Crystal	Space group	Case	Theory	Remark	Result	experiment
GeHfO<sub>4</sub> (100)	Cmmm	13.1 Å film	DFT-r2SCAN	-	ionization energy 8.31 eV	-
GaLuO<sub>3</sub>	R3c	-	MACE-MPA-0+D3(BJ) (machine-learned potential)	-	volume 11.3 Å³/atom	-
Cd3ZnSeSTe2	Cm	-	DFT-PBE	-	hole mass (harmonic mean over directions) 0.164 m_e; energy of mixing from Cd3ZnSe2Te2 and Cd3ZnS2Te2 in the Cmm2 structure 0.921 meV/atom	-
WSiC2	R3m	-	DFT-r2SCAN	-	density of states within about 0.4 eV of the Fermi level 0.374 states/eV per atom	-
FeSb<sub>2</sub>	-	(010)-cut slab, about 13 Å thick, with As for the outermost Sb	DFT (LDA)	-	work function 4.76 eV	-
cuprite-type Ag<sub>2</sub>O (111)	-	8.3 Å film	PBE+D3(BJ)	-	surface energy 0.82 J/m2	-
CoFe<sub>2</sub>Ni (110)	Pmmm	6.1 Å film	MACE-MPA-0 (machine-learned potential)	-	surface energy 2.03 J/m2	-
CuC2N2S2	P-1	B substituting for C, 25% B	PBE+D3(BJ)	doubtful	lattice constant c 5.942 Å; change in volume per atom -0.522 %	-
Pb<sub>3</sub>Si<sub>3</sub>Sn<sub>2</sub> (11-20)	P3m1	4.4 Å film	DFT-PBEsol	doubtful	density of states within about 0.2 eV of the Fermi level 0.345 states/eV per atom	-
AgO<sub>2</sub>Sc	P6<sub>3</sub>/mmc	neutral O vacancy, 32-atom cell	DFT-PBE	-	mean outward shift of the defect site's first shell of neighbours -0.097 Å; largest shift of a host atom 0.517 Å	-
Cs<sub>2</sub>O (001)	Pnnm	6.3 Å film	HSEsol	-	electron affinity 1.10 eV	Cs2O (phase not stated): electron affinity 0.6 eV (approximate, layer in S-1 photocathode)
InTe	R3m	nanosheet, 2 layers	PBE+D3(BJ)	-	electron affinity 4.02 eV	-
Co<sub>2</sub>NiSi<sub>6</sub> (100)	I4/mmm	7.6 Å film	DFT-r2SCAN	-	work function 5.09 eV	-
ordered W<sub>0.5</sub>Mo<sub>0.5</sub>S<sub>0.5</sub>Te<sub>1.5</sub>	P3m1	neutral antisite S on the W sublattice, 24-atom cell	rVV10	-	calculated gap between filled and empty levels 0.000 eV	-
LiMg<sub>2</sub>Mn<sub>3</sub>O<sub>8</sub>	R3m	-	MACE-MPA-0 (machine-learned potential)	-	volume 10.6 Å³/atom	-
Bi<sub>3</sub>SbTe<sub>6</sub>	P1	neutral Bi vacancy (site 3 of 3), 30-atom cell, from the pure elements	r2SCAN+D3(BJ)	-	formation energy 2.32 eV	-
LiSbTe<sub>2</sub> (11-20)	R-3m	6.4 Å film	DFT-PBEsol	-	mean distance to the nearest neighbour 2.919 Å; distance between the film's outermost nuclei 4.133 Å; shortest distance between two atoms 2.867 Å	-
HfSeTe	P3m1	nanosheet, 3 layers	vdW-DF-cx	-	density of states within about 0.2 eV of the Fermi level 0.220 states/eV per atom	-
3C-SiC	F-43m	(110) surface, 7.7 Å film, hydrogen-capped	HSE06@PBE	-	calculated band gap 3.02 eV	bulk SiC (3C, F-43m): band gap 2.23 eV (298 K, indirect)
BrINbO	C2	-	MACE-MPA-0+D3(BJ) (machine-learned potential)	-	shear modulus (Hill average) 19.49 GPa; Young's modulus (Hill average) 48.53 GPa; Poisson's ratio (Hill average) 0.245	-
ordered Mg<sub>0.5</sub>Zn<sub>0.5</sub>F<sub>2</sub>	Cmmm	In substituting for Zn, 1 in 4	DFT (LDA)	doubtful	net spin moment of the cell 0.000 μB; largest spin moment on one atom 0.000 μB	-
Be2YNbSi2	P-3m1	(11-20) surface, 5.6 Å film	DFT-PBE	-	work function 4.29 eV	-
CrF<sub>3</sub>	R-3c	Co substituting for Cr, 1 in 8	DFT-PBEsol	doubtful	net spin moment of the cell 21 μB	-
GeSe<sub>2</sub> (110)	I-42d	15.0 Å film	DFT-HSE06	-	ionization energy 6.81 eV	-
Ge-I	-	substitutional As, 1 in 32	DFT-r2SCAN	-	lattice constant a 5.692 Å; mean distance from the doped site to its 4 nearest neighbours 2.513 Å; change in volume per atom 0.979 %	-
GeHf5N8	Pm	neutral N vacancy (site 4 of 8), 28-atom cell	DFT-PBEsol	-	mean outward shift of the defect site's first shell of neighbours 0.045 Å; largest shift of a host atom 0.132 Å	-
CdInScSe<sub>4</sub>	P222	-	DFT-PBE	doubtful	mean electronic relative permittivity 6.651; long-wavelength refractive index (mean over directions) 2.579	-
ordered Tl<sub>2</sub>Ge<sub>0.5</sub>Sn<sub>0.5</sub>F<sub>6</sub>	P-3m1	-	vdW-DF-cx	-	calculated widest gap near the Fermi level 4.188 eV; calculated gap between filled and empty levels 4.188 eV	-
cubic AlSb (110)	-	10.9 Å film	DFT-PBE	doubtful: it includes the strain energy of another functional's geometry	surface energy 0.55 J/m2	-
S<sub>2</sub>Ta	R-3m	-	DFT (LDA)	-	volume 18.4 Å³/atom	S2Ta (Fmm2): volume 35.06 Å³/atom (diffraction)
chalcopyrite CuGaSe<sub>2</sub> (110)	I-42d	3.9 Å film	DFT-r2SCAN	doubtful: it includes the strain energy of another functional's geometry	surface energy 0.36 J/m2	-
In4PSb3	Pmm2	neutral In vacancy (next to 4 Sb), 32-atom cell, from the pure elements	PET-OMat-S (machine-learned potential)	-	formation energy 2.08 eV	-